* CoSn2 [I4/mcm]: PBEsol+DMFT largest long-lived d-shell local moment in the paramagnetic state 0.177 μ_B, highest instantaneous on-site magnetic moment of the d electrons 1.392 μ_B, quasiparticle mass enhancement 1/Z 1.358
* orthorhombic Pd₄Au [Immm, no. 71], +1% (010) biaxial strain: PET-OMAD-S (machine-learned potential) (remark: without LO-TO splitting) highest Γ-point phonon frequency 209 1/cm
* tetragonal NbMoAg₂Al₄ [P4̄m2, no. 115]: PET-OMat-S (machine-learned potential) B0 125 GPa
* hexagonal-diamond Ge, -1.2% (112̄0) biaxial strain: rSCAN atomic volume 22.6 Å³ per atom [observed: unstrained Ge (Fd-3m): volume 22.63 Å³/atom (diffraction)]
* V4MnOs5 [Amm2]: PET-OMat-S (machine-learned potential) E_form -0.15 eV/atom
* tetragonal Mg₂ScPd₃ [P4/mmm, no. 123], [110] axis strained uniaxially by -1.5%: HSE (remark: without LO-TO splitting) highest Γ-point phonon frequency 311 1/cm
* Sr2BiSbO6 [C2/m]: r2SCAN+D4 hole effective mass (harmonic mean over directions) 1.004 m₀, maximum phonon frequency at Γ (simulation cell) 688.5 1/cm
* tetragonal RuSn₂ [I4/mcm, no. 140]: MS2 N(E) within ~0.4 eV of EF 0.620 states/eV per atom
* tetragonal TiNi₂B₂ [I4/mmm, no. 139]: SevenNet-l3i5 (machine-learned potential) B0 207 GPa
* Ni2B [P-62m]: GGA-PBEsol wavenumber of the lowest-lying optical phonon at the Brillouin zone centre (negative if imaginary) 35.80 1/cm
* rhombohedral Na₂CuSnCl₆ [R3, no. 146]: PET-MAD-S 1.6 (machine-learned potential) Hill shear modulus 11.42 GPa, VRH Young's modulus 30.85 GPa, c11 49.73 GPa, c12 25.01 GPa, c13 27.16 GPa, c33 52.47 GPa
* TaRh [P4/mmm]: r²SCAN N(E) within ~0.4 eV of EF 0.745 states/eV per atom
* tetragonal YAgIn₅ [P4/mmm, no. 123]: PET-OMAD-S (machine-learned potential) B0 58 GPa
* NiAs-type BaO [P6₃/mmc, no. 194]: MS-PBEl atomic volume 20.9 Å³ per atom
* ZrNbV2Ge2 [P4mm]: GGA-PBEsol wavenumber of the lowest-lying optical phonon at the Brillouin zone centre (negative if imaginary) 105.3 1/cm, basal-plane resistivity due to electron-phonon scattering at room temperature 20.55 μΩ-cm, 300 K lattice-scattering resistivity along c 44.72 μΩ-cm, e-ph coupling constant 0.287, mean free path of electrons at room temperature 6.850 nm
* D03 Fe₃Al, -1% (001) biaxial strain: GGA-PBEsol (remark: without LO-TO splitting) highest Γ-point phonon frequency 373 1/cm